{"formula": "2H delafossite CuAlO2", "case": "-0.8% biaxial strain in the (10-10) plane", "xc": "DFT (PBEsol)", "volume [Å³/atom]": 9.8, "observed": "unstrained CuAlO2 (P63/mmc): volume 9.99 Å³/atom (diffraction)"}
{"formula": "Mg4ZnO5", "sg": "#139", "case": "at 6 GPa", "xc": "DFT (PBEsol)", "volume [Å³/atom]": 9.1}